{"compound": "MgAg2Cu", "space_group": "I4/mmm", "method": "HSE12s", "elastic constant C13 [GPa]": 70.56, "elastic constant C33 [GPa]": 85.02, "elastic constant C44 [GPa]": 49.30, "Poisson's ratio from the Hill-averaged bulk and shear moduli": 0.346, "longitudinal sound velocity vl (polycrystalline) [km/s]": 3.842, "speed of sound (shear waves, polycrystal) [km/s]": 1.865}
{"compound": "WTaNbAl₉", "space_group": "Fmm2", "method": "MACE-MPA-0 (machine-learned potential)", "ΔEf [eV atom⁻¹]": -0.32}
{"compound": "CoNiP", "space_group": "P4/nmm", "method": "r²SCAN+rVV10", "density of states within about 0.2 eV of the Fermi energy [states/eV per atom]": 0.235}
{"compound": "SrPbSe₂", "space_group": "P4/mmm", "method": "DFT-LDA", "mean atomic volume [A^3/atom]": 28.1}
{"compound": "LiSrCuF₆", "space_group": "P312", "system": "uniaxial strain ε = +2.25% along [11̄00]", "method": "PBEsol+SOC", "highest spin magnetic moment among all atomic sites [μ_B]": 1.084, "maximum magnitude of the site-projected orbital moment [μ_B]": 0.094}
{"compound": "CrNi₂", "space_group": "P6₃/mmc", "system": "keeping the CrRh₂ lattice", "method": "PBEsol+SOC", "density of states within about 0.2 eV of the Fermi energy [states/eV per atom]": 1.683, "highest spin magnetic moment among all atomic sites [μ_B]": 0.310, "maximum magnitude of the site-projected orbital moment [μ_B]": 0.020}
{"compound": "rock-salt magnesium selenide", "space_group": "Fm3̄m", "system": "-4.5% uniaxial deformation along [111], cell otherwise fixed", "method": "HSE06+BSE", "refractive index at λ = 589 nm from the Bethe–Salpeter equation": 2.751, "lab value": "unstrained MgSe (rock salt, Fm-3m): refractive index = 2.44 (at 589 nm)"}
{"compound": "Y₄HfRu", "space_group": "P4/mmm", "method": "PBEsol+DMFT", "largest screened d-shell local moment in the paramagnetic phase [μ_B]": 0.072, "max. instantaneous d moment [μ_B]": 1.451, "quasi-particle mass in units of the bare band mass": 1.007}
{"compound": "K3Bi", "space_group": "P63/mmc", "system": "on the lattice of K3Sb", "method": "GGA-PBEsol", "avg. NN distance rNN [angstrom]": 3.512, "average nearest-neighbor distance at the 11-coordinate Bi site [angstrom]": 3.727}
{"compound": "MgSn₃O₄", "space_group": "Amm2", "method": "HLE17", "me* [m_e]": 0.39}
{"compound": "Sb₂O₂Se", "space_group": "I4/mmm", "method": "r²SCAN0", "calculated band gap [eV]": 1.35}
{"compound": "BeCdO₂", "space_group": "I4̄2d", "method": "r²SCAN", "wavenumber of the lowest-lying optical phonon at the Brillouin zone centre (negative if imaginary) [1/cm]": 123.8, "⟨ε∞⟩": 4.247, "n_avg (long-wavelength limit, mean over directions)": 2.061, "linear birefringence (e-ray index minus o-ray index)": -0.020}
{"compound": "BaTe (barium telluride)", "space_group": "Pm3̄m", "system": "biaxially strained by -1% in the (001) plane", "method": "vdW-DF-cx", "mean atomic volume [A^3/atom]": 36.4, "lab value": "unstrained BaTe (Fm-3m): volume = 42.62 Å³/atom (diffraction)"}
{"compound": "Ba₂Te₂SeS", "space_group": "P1", "system": "biaxially strained by -1.2% in the (001) plane", "method": "r²SCAN", "wavenumber of the lowest-lying optical phonon at the Brillouin zone centre (negative if imaginary) [1/cm]": 33.20}
{"compound": "Y₂NO", "space_group": "R3̄m", "method": "r²SCAN", "calculated band gap [eV]": 0.00}
{"compound": "Li₂HgSiS₃Te", "space_group": "Cm", "method": "HSE", "mean atomic volume [A^3/atom]": 22.8}
{"compound": "ZrTiNbAu", "space_group": "P4mm", "method": "r²SCAN", "remark": "without LO-TO splitting", "highest optical phonon frequency at Γ [1/cm]": 246}
{"compound": "Sr₅CaAg₄In₂", "space_group": "C2/m", "method": "PET-OMat-S (machine-learned potential)", "wavenumber of the lowest-lying optical phonon at the Brillouin zone centre (negative if imaginary) [1/cm]": 19.76}
{"compound": "PbHg₃Te₄", "space_group": "P4̄3m", "method": "DFT-LDA", "mean atomic volume [A^3/atom]": 36.5}
{"compound": "Hf₂V₂C₃N", "space_group": "Pmmm", "method": "GGA-PBEsol", "ΔEf [eV atom⁻¹]": -0.81}
{"compound": "CdHg₅Se₃Te₃", "space_group": "P3m1", "method": "HISS+SOC", "remark": "doubtful: the gap is so narrow that the bands may be crossed or inverted", "calculated lowest direct band-gap energy E_dir [eV]": 0.127}
{"compound": "CuPt-ordered In₀.₅Al₀.₅P", "system": "uniaxial strain ε = +2% along [0001]", "method": "WC", "calculated band gap [eV]": 1.15, "lab value": "In0.5Al0.5P (alloy, F-43m): smallest direct gap = 2.61 eV (film, 6e+17 carriers per cm³, p-type cladding layer in laser structure, photoreflectance)"}
{"compound": "NaBrF₂", "space_group": "P6₃/mmc", "system": "P = 12 GPa", "method": "r²SCAN", "mean atomic volume [A^3/atom]": 14.4}
{"compound": "YScAl₂N₄", "space_group": "P2/m", "system": "biaxially strained by +3.6% in the (001) plane", "method": "evGW0@r²SCAN", "remark": "doubtful: the result may have an error that comes from the set-up or the analysis", "calculated band gap [eV]": 1.77}